First-principles data

Calculations on InKBr2 in P-3m1, No. 164 with HSE03 yield a calculated bandgap energy of 3.29 eV. With HSE06@PBE, we obtain for MgSnO3 in Pm-3m a calculated bandgap energy of 2.35 eV. Measurements on MgSnO3 (phase not stated) find an optical gap of 3.38 eV (film, direct allowed, spray-deposited from 1:1 Mg:Sn solution, annealed at 500 C, Tauc plot). With HSE06@PBE, we obtain for a two-dimensional (2D) nanosheet of Zr2HfS6 (uniaxial strain of +1.5% in the sheet plane, transverse to the shortest primitive vector) a calculated bandgap energy of 2.12 eV. Calculations on AlGaInP3 in Imm2, No. 44 (at the lattice parameters of InGaAlAs3) with HSE06@PBE yield a calculated bandgap energy of 1.58 eV. Calculations on Al2InP2As in P3m1, No. 156 (sheared by +2.25% between the [1-100] and [11-20] axes) with GW (G0W0 from PBE) yield a calculated bandgap energy of 1.05 eV. Calculations on LaFe2P2 in I4/mmm with revPBE yield a calculated bandgap energy of 0.00 eV. Experimentally, it has a band gap of 0 eV (a metal, no gap). Calculations on WGeSi in Amm2, No. 38 with r2SCAN yield a calculated bandgap energy of 0.00 eV. With PBE, we obtain for MoTaGeSi3 in Amm2, No. 38 (-1.5% biaxial strain parallel to (001)) a calculated bandgap energy of 0.00 eV. Calculations on ordered Al1.5In0.5O3 in Pc, No. 7 with RPBE yield a calculated bandgap energy of 3.65 eV. With RPBE, we obtain for YbPd2Pb2 in I4/mmm (at 4.5 GPa) a calculated bandgap energy of 0.00 eV. Calculations on ZnPtSeTe in P4/mmm, No. 123 (+2.4% uniaxial strain parallel to [110]) with revTPSS yield a calculated bandgap energy of 0.00 eV. With r2SCAN, we obtain for HfAlN in P31m a calculated bandgap energy of 0.00 eV. Calculations on AlInCu2O4 in P-3m1, No. 164 with GW (G0W0 from PBE) yield a calculated bandgap energy of 1.84 eV. With PBE+D3(BJ), we obtain for Al4Se3S in P3m1 a calculated bandgap energy of 1.23 eV. Calculations on GaAlO3 in R32 with LDA yield a calculated bandgap energy of 4.13 eV. Measurements on GaAlO3 (alloy, R-3c) find a band gap of 6.45 eV (film, XPS energy-loss onset). Calculations on AlCl3 (aluminum trichloride) in C2/m, No. 12 (-1% uniaxial strain parallel to [010]) with GW (G0W0 from PBE) yield a calculated bandgap energy of 7.84 eV. Calculations on BiAsSTe2 in R3m, No. 160 (at the lattice parameters of BiSbSTe2) with HSE06 yield a calculated bandgap energy of 0.37 eV. Calculations on L12 MnNi3 in Pm-3m, No. 221 (+1% biaxial strain parallel to (111)) with LAK yield a calculated bandgap energy of 0.00 eV. When unstrained MnNi3 (ordered fcc, Pm-3m) is measured, the band gap is 0 eV (metallic, no gap). Calculations on NbAs2 (niobium diarsenide) in C2/m, No. 12 with HSE06 yield a calculated bandgap energy of 0.00 eV. When it is measured, the band gap is 0 eV (a metal, no gap). Calculations on CuCrO2 in C2/m with r2SCAN yield a calculated bandgap energy of 1.91 eV. In experiments on CuCrO2 (R-3m), the band gap is 3.2 eV. With PBEsol, we obtain for VNb4N5 in R-3m, No. 166 a calculated bandgap energy of 0.00 eV. With LDA, we obtain for Ni2OsSi in Fm-3m, No. 225 (at the lattice parameters of MnNi2Si) a calculated bandgap energy of 0.00 eV. With optB88-vdW, we obtain for Nb2AlScO8 in C222, No. 21 a calculated bandgap energy of 1.82 eV. Calculations on ordered ZnS0.75Te0.25 in Cm, No. 8 (under 8 GPa) with HSE06@PBE yield a calculated bandgap energy of 2.00 eV. Calculations on 2H-carborundum in P63mc, No. 186 (sheared by +1.12% between the [0001] and [1-100] axes) with GW (G0W0 from PBE) yield a calculated bandgap energy of 3.11 eV. In experiments on unstrained SiC (2H, P63mc), the band gap is 3.3 eV. Calculations on Al2BiLaO6 in P42/mcm, No. 132 with vdW-DF-cx yield a calculated bandgap energy of 2.81 eV. With TPSS, we obtain for HgRbCl3 in Pm-3m, No. 221 (at the lattice parameters of KHgCl3) a calculated bandgap energy of 0.00 eV. With GW (G0W0 from PBEsol), we obtain for ordered Sc0.5Al0.5N in P3m1, No. 156 (under 8 GPa) a calculated bandgap energy of 4.39 eV. With r2SCAN, we obtain for MgCr2O4 (magnesium chromite) in I41/amd, No. 141 (+2% biaxial strain parallel to (001)) a calculated bandgap energy of 2.42 eV. Experiment gives MgCr2O4 (Fd-3m) an optical gap of 1.95 eV (nanostructure, diffuse reflectance). Calculations on ordered Hg0.5Zn0.5Se in P3m1, No. 156 (under 1 GPa) with r2SCAN0 yield a calculated bandgap energy of 1.22 eV. With r2SCAN+D3(BJ)+SOC, we obtain for In5GaN6 in Pmm2 (+1.5% biaxial strain in the (001) plane) a calculated bandgap energy of 0.00 eV. Calculations on AlTaO4 (aluminium tantalate) in P2/c, No. 13 with revPBE yield a calculated bandgap energy of 3.74 eV.